Calculated properties

LAK predicts that Mg₄VN₄ (P4̄3m, #215) ((110) plane strained biaxially by -1.2%) has a DOS within ~0.2 eV of E_F of 0.284 states/eV per atom, a spin polarization near E_F of 100 % and a maximum local spin moment of 1.096 μB.

DFT (PBEsol) predicts that Sc₃SnC (Pm3̄m, #221) has a DOS within ~0.2 eV of E_F of 0.485 states/eV per atom.

DFT (PBEsol) predicts that BaCuSnO₄ (I4mm, #107) (at 5 GPa) (remark: doubtful) has a DOS within ~0.2 eV of E_F of 0.145 states/eV per atom.

DFT (PBEsol) gives L10 FePt (P4/mmm) (+0.5% biaxial strain in the (001) plane) a DOS within ~0.2 eV of E_F of 0.657 states/eV per atom, an average Fermi velocity of 5.074 10⁵ m/s, a spin polarization near E_F of -36.58 %, a maximum local spin moment of 2.869 μB, a strain energy of 0.635 meV/atom and an average in-plane normal stress (+ tensile, − compressive) of 1.670 GPa. As measured, FePt (P4/mmm) has an ordered moment of 2.8 μB (for Fe, by neutron diffraction, on a bulk sample).